Computed values

Ni3ZnSi2 (space group P6/mmm) / DFT (PBEsol) (remark: without LO-TO splitting) / highest Γ-point phonon frequency 433 cm-1
AgGaSnSe4 (space group I-4) / DFT (PBEsol) (remark: doubtful) / static dielectric constant 12.7
Pd2AgAu (space group P2/m) / DFT (r2SCAN) / minimum optical phonon frequency ω_min at the Γ point (imaginary modes negative) 77.31 cm-1
Mg3CdO4 (space group Cmmm), at 10 GPa / DFT-LDA / theoretical lowest direct bandgap 2.868 eV
B1 strontia, +1.6% equibiaxial strain in (001), other strain components zero / DFT (r2SCAN) / static dielectric constant 19.4; vs measured: unstrained SrO (Fm-3m): static permittivity 13.3 (273 K, dielectric measurement at 2 MHz)
YSc5AlN7 (space group R3m), under uniaxial strain of -2% in the [1-100] direction / r2SCANh / theoretical bandgap 0.97 eV
ordered GaP0.4Sb0.6 (space group Imm2) / PET-MAD-S 1.6 (machine-learned potential) / ΘD (elastic) 302.7 K
NbRu5Al4 (space group P4/mmm) / PET-MAD-S 1.6 (machine-learned potential) / compression modulus 203 GPa